HSE06@PBE gives Ge2 S1 Sn1 Te2 (Cm) (-1% [010] uniaxial strain) a calculated min. direct gap of 0.905 eV.
GW (G0W0 from PBE) predicts that O5 Sb1 V1 (Amm2) has a calculated min. direct gap of 2.093 eV.
As measured, LaGaO3 (orthorhombic perovskite, Pnma) has a band gap of 4.4 eV. hybrid DFT (HSE06) predicts that rhombohedral perovskite LaGaO3 (relaxed from R-3c) has a calculated min. direct gap of 5.219 eV.
HSE03 predicts that Ba1 Cs2 Si4 (Ima2) has a calculated min. direct gap of 1.607 eV.
r2SCAN0 predicts that Li2 O6 Ta1 V1 (C2/m) (lattice fixed to that of Li2TaNbO6) has a calculated min. direct gap of 4.053 eV.
HSE06@PBE gives As1 Pb1 Sb1 Si1 (R3m) a calculated min. direct gap of 1.359 eV.
When HgIn2Se4 (I-4) is measured, the band gap is 1.45 eV. PBE0@PBE gives HgIn2Se4 (I-4) a calculated min. direct gap of 1.936 eV.
B3LYP predicts that Al1 As2 In2 Sb1 (P3m1) (under 1 GPa pressure) (remark: doubtful: the run may have ended in a false, metastable or unconverged electronic or spin state) has a calculated min. direct gap of 0.348 eV.
DFT (PBEsol) predicts that Cd3 Mg4 O7 (Imm2) has a calculated min. direct gap of 1.171 eV.
HSE06@PBE predicts that As1 Nb1 O6 Pb1 (P312) has a calculated min. direct gap of 2.630 eV.
In experiments on unstrained ZnSe (F-43m), the band gap is 2.58 eV (298 K, direct). DFT (PBEsol) predicts that 4H-ZnSe (P6_3mc) (under biaxial strain of +2.4% in the (0001) plane) has a calculated min. direct gap of 1.043 eV.
LDA (VWN) gives S1 Se1 Zn2 (P-4m2) a calculated min. direct gap of 1.446 eV.
In experiments on ZrO2 (monoclinic, P21/c), the smallest direct gap is 5.3 eV (electron energy loss spectroscopy). DFT (LDA) predicts that polar orthorhombic ZrO2 has a calculated min. direct gap of 3.870 eV.
DFT (PBE) gives marcasite FeS2 (-0.8% [001] uniaxial strain) a calculated min. direct gap of 1.336 eV.
In experiments on unstrained SiC (3C, F-43m), the smallest direct gap is 6.0 eV (298 K). GW (G0W0 from PBE) gives 2H-SiC ([0001] axis strained by -1.5%, remaining dimensions unchanged) a calculated min. direct gap of 4.858 eV.
DFT (PBEsol) gives As1 Ga4 P2 Sb1 (Pmm2) (under biaxial strain of -1% in the (100) plane) a calculated min. direct gap of 0.345 eV.
HSE03 gives Al2 Ga1 In1 N8 Sc4 (P2/m) a calculated min. direct gap of 1.818 eV.
DFT (r2SCAN) gives wurtzite SiGe a calculated min. direct gap of 0.748 eV.
In the lab, unstrained N4 Si3 (cubic spinel, Fd-3m) shows a band gap of 4.8 eV (powder, soft X-ray absorption and emission spectroscopy). DFT (PBE) predicts that N4 Si3 (Fd-3m) (lattice fixed to that of Ge3N4) has a calculated min. direct gap of 2.780 eV.
rev-vdW-DF2 predicts that Pt1 S8 Zr3 (R-3m) (under biaxial strain of -3% in the (11-20) plane) has a calculated min. direct gap of 0.424 eV.
rVV10 gives Cd3 Mg1 O6 Sn2 (P4mm) (under 6 GPa pressure) (remark: doubtful: the gap is so narrow that the bands may be crossed or inverted) a calculated min. direct gap of 0.492 eV.
PW91 predicts that La1 O6 Pb2 Ta1 (R-3) has a calculated min. direct gap of 2.749 eV.
GFN1-xTB (tight binding) predicts that a 2D form of Pt1 Se2 (in-plane uniaxial ε = +1%, ⊥ shortest lattice translation, other dimensions kept constant) has a calculated min. direct gap of 1.199 eV.
GW (G0W0 from LDA) gives Al3 P2 Sb1 (P3m1) a calculated min. direct gap of 1.117 eV.